Within HSE06, hexagonal ScAgO2 [P63/mmc, No. 194] is found to have a calculated density of 5.510 g/cm^3, a mean NN distance of 2.086 Å, a lattice parameter a of 3.224 Å, a lattice constant c of 12.37 Å and an average of the 6 shortest interatomic distances from the Sc site of 2.122 Å.
Within r2SCAN, KTi2PbO6 [C2/c] is found to have a calculated density of 4.591 g/cm^3, a mean NN distance of 1.953 Å, a lattice parameter a of 10.70 Å, a unit cell dimension b of 10.11 Å, a lattice constant c of 6.118 Å and a ∠(a, c) of the conventional cell of 106.7 deg.
Within r2SCAN, TaCrIr6 [P4/mmm] is found to have a calculated density of 19.95 g/cm^3, a mean NN distance of 2.706 Å, a lattice parameter a of 5.469 Å, a lattice constant c of 3.857 Å and an average of the 12 shortest interatomic distances from the Ta site of 2.749 Å.
tetragonal RbNa2VO4 [I-42m, No. 121] was studied in HSE06, where its calculated density equals 3.205 g/cm^3, its mean NN distance equals 2.012 Å, its lattice parameter a equals 5.797 Å, its lattice constant c equals 7.598 Å and its average of the 8 shortest interatomic distances from the Rb site equals 3.009 Å.
orthorhombic Zr4Ti2WBi [Amm2, No. 38] was studied in r2SCAN, where its calculated density equals 8.508 g/cm^3, its mean NN distance equals 2.884 Å, its lattice parameter a equals 4.702 Å, its unit cell dimension b equals 7.174 Å, its lattice constant c equals 9.876 Å and its average of the 14 shortest interatomic distances from the W site equals 3.216 Å.
rhombohedral KNCO [R3m, No. 160] was studied in HSE06, where its calculated density equals 1.650 g/cm^3, its mean NN distance equals 1.598 Å, its lattice parameter a equals 4.206 Å, its lattice constant c equals 15.98 Å and its average of the 6 shortest interatomic distances from the K site equals 2.837 Å.
cubic Co2InGe [Fm-3m, No. 225] was studied in r2SCAN, where its calculated density equals 9.336 g/cm^3, its mean NN distance equals 2.603 Å, its lattice parameter a equals 6.011 Å and its average of the 8 shortest interatomic distances from the In site equals 2.603 Å.
Within r2SCAN, monoclinic Pb3Se4 [C2/m, No. 12] is found to have a calculated density of 7.308 g/cm^3, a mean NN distance of 2.907 Å, a lattice parameter a of 15.52 Å, a unit cell dimension b of 4.190 Å, a lattice constant c of 7.240 Å and a ∠(a, c) of the conventional cell of 115.2 deg.
Al7P6Sb [Cm] was studied in r2SCAN, where its calculated density equals 2.729 g/cm^3, its mean NN distance equals 2.386 Å, its lattice parameter a equals 13.05 Å, its unit cell dimension b equals 3.938 Å, its lattice constant c equals 11.81 Å and its ∠(a, c) of the conventional cell equals 95.69 deg.
Within r2SCAN, tetragonal Zn2AlO4 [I4/mmm, No. 139] is found to have a calculated density of 5.298 g/cm^3, a mean NN distance of 1.849 Å, a lattice parameter a of 3.678 Å, a lattice constant c of 10.27 Å and an average of the 9 shortest interatomic distances from the Zn site of 2.412 Å.
Within r2SCAN, monoclinic ScGaInBN4 [Pm, No. 6] is found to have a calculated density of 5.298 g/cm^3, a mean NN distance of 1.816 Å, a lattice parameter a of 5.046 Å, a unit cell dimension b of 3.242 Å, a lattice constant c of 5.679 Å and a ∠(a, c) of the conventional cell of 90.87 deg.
trigonal CdBe2ZnS4 [P3m1, No. 156] was studied in PBEsol, where its calculated density equals 3.768 g/cm^3, its mean NN distance equals 2.193 Å, its lattice parameter a equals 3.657 Å, its lattice constant c equals 12.33 Å and its average of the 4 shortest interatomic distances from the Be site equals 2.173 Å.
CFN [I4mm] was studied in HSE06+D3, where its calculated density equals 1.461 g/cm^3, its mean NN distance equals 1.188 Å, its lattice constant c equals 5.431 Å and its average distance from the F site to its first coordination shell equals 1.257 Å.
orthorhombic AgAuBi8 [C222, No. 21] was studied in r2SCAN, where its calculated density equals 10.86 g/cm^3, its mean NN distance equals 2.954 Å, its lattice parameter a equals 6.673 Å, its unit cell dimension b equals 13.29 Å, its lattice constant c equals 6.813 Å and its average of the 4 shortest interatomic distances from the Bi site equals 3.159 Å.
Within PBEsol, tetragonal TiCo5Ni4 [P4/mmm, No. 123] is found to have a calculated density of 8.781 g/cm^3, a mean NN distance of 2.414 Å, a lattice parameter a of 2.917 Å, a lattice constant c of 12.83 Å and an average of the 14 shortest interatomic distances from the Ni site of 2.576 Å.
monoclinic Cu2SiS3 [Cm, No. 8] was studied in r2SCAN, where its calculated density equals 3.964 g/cm^3, its mean NN distance equals 2.161 Å, its lattice parameter a equals 6.375 Å, its unit cell dimension b equals 11.05 Å, its lattice constant c equals 6.350 Å and its ∠(a, c) of the conventional cell equals 109.6 deg. Experiment gives Cu2SiS3 (wurtzite, P63mc) a density of 3.81 g/cm³ (300 K, high-temperature allotrope).
monoclinic LaCu2BiS4 [P2/m, No. 10] was studied in r2SCAN, where its calculated density equals 5.964 g/cm^3, its mean NN distance equals 2.587 Å, its lattice parameter a equals 6.647 Å, its unit cell dimension b equals 3.869 Å, its lattice constant c equals 7.306 Å and its ∠(a, c) of the conventional cell equals 116.6 deg.
Within r2SCAN, trigonal Ti3W3C4 [P3m1, No. 156] is found to have a calculated density of 10.09 g/cm^3, a mean NN distance of 2.099 Å, a lattice parameter a of 3.076 Å, a lattice constant c of 14.92 Å and an average distance from the W site to its first coordination shell of 2.175 Å.
Within r2SCAN, tetragonal MnNi6Sn [P4/mmm, No. 123] is found to have a calculated density of 9.150 g/cm^3, a mean NN distance of 2.519 Å, a lattice parameter a of 3.646 Å, a lattice constant c of 7.177 Å and an average of the 12 shortest interatomic distances from the Sn site of 2.605 Å.
tetragonal LuNiC2 [P4/nmm, No. 129] was studied in r2SCAN, where its calculated density equals 9.849 g/cm^3, its mean NN distance equals 1.792 Å, its lattice parameter a equals 3.438 Å, its lattice constant c equals 7.350 Å and its average of the 5 shortest interatomic distances from the Lu site equals 2.409 Å.
Within r2SCAN, orthorhombic Al5N3PAs [Imm2, No. 44] is found to have a calculated density of 3.344 g/cm^3, a mean NN distance of 2.065 Å, a lattice parameter a of 3.471 Å, a unit cell dimension b of 3.472 Å, a lattice constant c of 23.31 Å and an average distance from the Al site to its first coordination shell of 2.078 Å.
monoclinic Pb3Sn2HgTe6 [C2/m, No. 12] was studied in PBEsol, where its calculated density equals 8.020 g/cm^3, its mean NN distance equals 3.118 Å, its lattice parameter a equals 19.59 Å, its unit cell dimension b equals 4.470 Å, its lattice constant c equals 8.865 Å and its ∠(a, c) of the conventional cell equals 103.2 deg.
Within PBEsol, cubic Co3AgAl4 [Im-3m, No. 229] is found to have a calculated density of 6.564 g/cm^3, a mean NN distance of 2.526 Å, a lattice parameter a of 5.835 Å and an average of the 8 shortest interatomic distances from the Ag site of 2.526 Å.
tetragonal Ba2TiSnO6 [P4/mmm, No. 123] was studied in PBEsol, where its calculated density equals 6.713 g/cm^3, its mean NN distance equals 2.160 Å, its lattice parameter a equals 4.056 Å, its lattice constant c equals 8.076 Å and its average of the 6 shortest interatomic distances from the Ti site equals 1.999 Å.
cubic LuPd2Sb [Fm-3m, No. 225] was studied in r2SCAN, where its calculated density equals 11.28 g/cm^3, its mean NN distance equals 2.899 Å, its lattice parameter a equals 6.694 Å and its average of the 8 shortest interatomic distances from the Lu site equals 2.899 Å. Experimentally, LuPd2Sb (Fm-3m) has a = 6.626 Å (polycrystal, powder X-ray diffraction).
tetragonal Ni9ZnSn2 [P4/mmm, No. 123] was studied in r2SCAN, where its calculated density equals 9.541 g/cm^3, its mean NN distance equals 2.533 Å, its lattice parameter a equals 3.663 Å, its lattice constant c equals 10.78 Å and its average of the 12 shortest interatomic distances from the Sn site equals 2.605 Å.
Within r2SCAN, Lu6IrTeSe [P-62c] is found to have a calculated density of 11.12 g/cm^3, a mean NN distance of 2.960 Å, a lattice parameter a of 7.987 Å, a lattice constant c of 7.828 Å and an average distance from the Lu site to its first coordination shell of 3.266 Å.
Within PBEsol, hexagonal Eu2Zn2GeSn [P-6m2, No. 187] is found to have a calculated density of 7.638 g/cm^3, a mean NN distance of 2.789 Å, a lattice parameter a of 4.478 Å, a lattice constant c of 7.839 Å and an average of the 12 shortest interatomic distances from the Eu site of 3.245 Å.
Within r2SCAN, orthorhombic WCrPt6 [Pmm2, No. 25] is found to have a calculated density of 19.36 g/cm^3, a mean NN distance of 2.743 Å, a lattice parameter a of 4.529 Å, a unit cell dimension b of 5.530 Å, a lattice constant c of 4.817 Å and an average of the 12 shortest interatomic distances from the Pt site of 2.774 Å.
SnTa2Te5Se [Cm] was studied in r²SCAN+rVV10, where its calculated density equals 7.743 g/cm^3, its mean NN distance equals 2.792 Å, its lattice parameter a equals 13.49 Å, its unit cell dimension b equals 3.533 Å, its lattice constant c equals 11.49 Å and its ∠(a, c) of the conventional cell equals 110.2 deg.
wurtzite CdS [P63mc, No. 186] was studied in PBEsol, where its calculated density equals 4.873 g/cm^3, its mean NN distance equals 2.518 Å, its lattice parameter a equals 4.119 Å, its lattice constant c equals 6.703 Å and its average of the 4 shortest interatomic distances from the Cd site equals 2.519 Å. In experiments on it, the density is 4.82 g/cm³ (greenockite, hexagonal) and a = 4.136, c = 6.713 Å (hexagonal).
Within r2SCAN, ScHfAs [P4/nmm] is found to have a calculated density of 8.313 g/cm^3, a mean NN distance of 2.789 Å, a lattice parameter a of 3.995 Å, a lattice constant c of 7.468 Å and an average of the 9 shortest interatomic distances from the As site of 2.863 Å.